Computed values

Au2Ga2S3Se [R3m] was studied in r2SCAN+D3(BJ), where its volumetric mass density equals 6.207 g/cm3, its mean distance to the closest neighbouring atom equals 2.365 Å, its lattice parameter a equals 3.851 Å, its c-axis length equals 44.28 Å and its average of the 4 shortest interatomic distances from the Au site equals 2.450 Å.
TaW4Mo5 [P4/mmm] was studied in r2SCAN, where its lattice parameter a equals 3.173 Å, its c-axis length equals 15.88 Å, its volumetric mass density equals 14.50 g/cm3 and its mean distance to the closest neighbouring atom equals 2.739 Å.
Li7VO6 [R3] was studied in r2SCAN (remark: doubtful), where its electron effective mass equals 2.34 mₑ.
Within MACE-MPA-0 (machine-learned potential), MnCr2PbSe6 [R3] is found to have a GH of 21.07 GPa, a VRH Young's modulus of 55.80 GPa, a c11 of 87.15 GPa, a c12 of 43.11 GPa, a c13 of 39.49 GPa and a c33 of 64.07 GPa.
ordered In0.25Sc0.75N [R3m] was studied in r2SCAN, where its calculated band gap equals 2.2 eV.
LaLuNi4Ga2 [P-6m2] was studied in HSE06, where its calculated band gap equals 0.0 eV.
Within LDA, Sr3Mg2Sb4 [C2/m] is found to have a calculated band gap of 0.0 eV.
TaSnSe2 [P6_3/mmc] was studied in HSE06, where its calculated band gap equals 0.0 eV.
Within r2SCAN, C12H30I4N2 [C2/m] (at 1.5 GPa) is found to have a static k value of 7.
ordered Ba0.5Sr0.5FeO3 [P4/mmm] was studied in vdW-DF, where its net magnetic moment μ equals 0.7 μB/atom.
Fe5Co2Ni5 [C2/m] was studied in EAM (force field), where its K0 equals 146 GPa.
La2Ni4InSi3 [P-4m2] was studied in BEEF-vdW, where its calculated band gap equals 0.0 eV.
Within HSE06, Ca4Zr3O10 [I4/mmm] is found to have a calculated minimum direct band gap of 5.147 eV and a median energy of optical excitations of 9.602 eV.
Ti3RuCoCu [I4/mmm] (I4/mmm order with 100% unlike pairs) was studied in PBEsol, where its volumetric mass density equals 7.468 g/cm3, its mean distance to the closest neighbouring atom equals 2.595 Å, its lattice parameter a equals 4.223 Å and its c-axis length equals 18.31 Å.
Within vdW-DF3-opt1, CClN [I4mm] (at 3 GPa) is found to have an electron effective mass of 1.09 mₑ.
Within MACE-MPA-0 (machine-learned potential), pyrite-type PbO2 (+3% uniaxial strain along [001]) is found to have a volume of 14 Å³/atom. Experiment gives unstrained PbO2 (P42/mnm) a volume of 13.87 Å³/atom (diffraction).
Within r2SCAN, WMo2NbO8 [P2/m] is found to have an average DOS within approximately ±0.4 eV of the Fermi level of 0.429 states/eV per atom.
Lu [P63/mmc] was studied in OFR2, where its average DOS within approximately ±0.4 eV of the Fermi level equals 1.462 states/eV per atom.
Within r2SCAN, Rh5RuAl6 [Cmmm] is found to have a lattice parameter a of 4.209 Å, a cell parameter along the b axis of 12.61 Å, a c-axis length of 5.955 Å, a volumetric mass density of 8.168 g/cm3 and a mean distance to the closest neighbouring atom of 2.565 Å.
ZrNiAgSi2 [I-4m2] was studied in HSE06 (remark: without LO-TO splitting), where its highest-frequency Γ mode without LO–TO splitting equals 533 cm-1.
Within PBEsol, NbAg3 [P4/nmm] is found to have an average DOS within approximately ±0.2 eV of the Fermi level of 0.442 states/eV per atom.
Fe5Si7 [I4mm] was studied in MS-PBEl, where its net magnetic moment μ equals 0.4 μB/atom.
Mn3Si [Pm-3n] (on the lattice of Mo3Si) was studied in r2SCAN+SOC, where its average DOS within approximately ±0.2 eV of the Fermi level equals 0.659 states/eV per atom, its largest single-site spin moment (m_max) equals 3.660 Bohr magnetons and its largest single-atom μ_orb (magnitude) equals 0.002 Bohr magnetons. When unstrained Mn3Si (DO3, Fm-3m) is measured, the ordered moment is 0.19 μB (for Mn, A,C site).
orthorhombic Ta3N5 (-0.5% biaxial strain in the (100) plane) was studied in r2SCAN, where its electron effective mass equals 0.44 mₑ.